DFT results

| Formula | Space group | System | measured | Functional | Remark | Result |
|---|---|---|---|---|---|---|
| BaCl6Sr2 | P-6, no. 174 | -1.5% biaxial strain in the (0001) plane | - | r²SCAN | - | lattice constant a 7.769 Å; lattice constant c 4.527 Å; density 3.686 g/cm³; mean distance to the nearest neighbour 3.017 Å; shortest distance from Cl to its first shell of neighbours 2.903 Å; longest distance from Cl to its first shell of neighbours 3.667 Å |
| As2Ga5InN4 | Cm, no. 8 | -3% uniaxial strain along [010] | - | MACE-MPA-0 (machine-learned potential) | - | energy relative to the unstrained cell 3.801 meV/atom; uniaxial stress, positive in tension -2.517 GPa |
| MgMnO2 | P3m1, no. 156 | - | - | GGA-PBE | not the ground state | elastic constant C44 33.54 GPa; largest spin moment on one atom 4.382 μB |
| CsCl-type LiMg | - | at 6 GPa | - | PET-OMAD-S (machine-learned potential) | - | volume 16.6 Å³ per atom |
| ClO8Pb2Se2V | P2_1, no. 4 | at 2 GPa | - | DFT-LDA | - | hole mass (harmonic mean over directions) 2.552 m_e |
| AsNb4P5Ta2 | Imm2, no. 44 | -0.75% biaxial strain in the (001) plane | - | GGA-PBEsol | - | energy relative to the unstrained cell 2.091 meV/atom; mean in-plane stress, positive in tension -2.684 GPa |
| fcc Ir | Fm-3m | - | volume 14.15 Å³/atom (diffraction) | GFN1-xTB (tight binding) | - | volume 15.3 Å³ per atom |
| NbO6Pb2Ti | P4/mmm, no. 123 | - | - | GGA-PBE | - | net moment 0.01 μB per atom |
| ReSSe | P-1, no. 2 | -2% biaxial strain in the (001) plane | unstrained ReSSe (alloy, P-1): optical gap 1.39 eV (exciton peak in optical absorption) | GLLB-SC | - | calculated smallest direct gap 1.855 eV |
| CrMoN | P4/nmm, no. 129 | - | - | GGA-PBE | - | density 8.363 g/cm³; mean distance to the nearest neighbour 2.028 Å; lattice constant a 2.972 Å; lattice constant c 7.283 Å; mean distance from the Mo site to its 5 nearest neighbours 2.152 Å |
| HfO9Pb3Ti2 | Pmm2, no. 25 | - | - | HSE | - | calculated band gap 3.35 eV |
| CoCu4Ru | P4/mmm, no. 123 | - | - | GGA-PBEsol | - | energy of formation 0.85 eV per atom |
| Fe3CoPtNi | P4mm | +1% biaxial strain in the (001) plane, other dimensions held | - | SevenNet-l3i5 (machine-learned potential) | - | energy relative to the unstrained cell 1.871 meV/atom; mean in-plane stress, positive in tension 2.322 GPa |
| wurtzite CdO | P6_3mc, no. 186 | - | - | GGA-PBE | doubtful | shear modulus (Hill average) 17.91 GPa; Young's modulus (Hill average) 50.42 GPa; elastic constant C11 121.7 GPa; elastic constant C12 86.22 GPa; elastic constant C13 76.56 GPa; elastic constant C33 103.1 GPa |
| SiGe | P-3m1 | +2.4% biaxial strain in the (0001) plane | - | PET-OMat-S (machine-learned potential) | - | lowest optical phonon at the zone centre (negative if imaginary) 56.44 cm⁻¹ |
| Br2ClNi2P | - | 2D form, +3% uniaxial strain in its plane, at right angles to a shortest lattice vector, other dimensions held | - | RPBE | - | density of states within about 0.2 eV of the Fermi level 0.425 states/eV per atom; spin polarisation near the Fermi level 9.06 %; largest spin moment on one atom 0.876 μB; uniaxial stress, positive in tension 1.184 N/m |
| Nb2O8SiZr | Pmm2, no. 25 | - | - | GGA-PBE | doubtful | density of states within about 0.4 eV of the Fermi level 0.448 states/eV per atom |
| CoMnNiPt | Pmm2, no. 25 | +1% biaxial strain in the (100) plane | - | TPSS | - | net moment 1.55 μB per atom |
| AlGaIn2O6 | P-6m2, no. 187 | - | - | GGA-PBE | - | lattice constant a 3.324 Å; lattice constant c 12.10 Å; density 6.054 g/cm³; mean distance to the nearest neighbour 1.984 Å |
| YHfFe4 | F-43m | - | - | PET-OMat-S (machine-learned potential) | - | bulk modulus 91 GPa |
| O2Ti | - | 2D form | - | GGA-PBE | - | mean distance from the Ti site to its 4 nearest neighbours 1.826 Å |
| FeSi-type RuSi | P213 | - | - | GGA-PBE | without LO-TO splitting | top optical phonon 433 cm⁻¹ |
| TaW3 | Ama2 | - | - | PET-MAD-S 1.6 (machine-learned potential) | - | energy of formation 0.04 eV per atom |
| HfO4Sn | Cm, no. 8 | - | - | AM05 | doubtful: it includes the strain energy of another functional's geometry | energy of formation -2.46 eV per atom |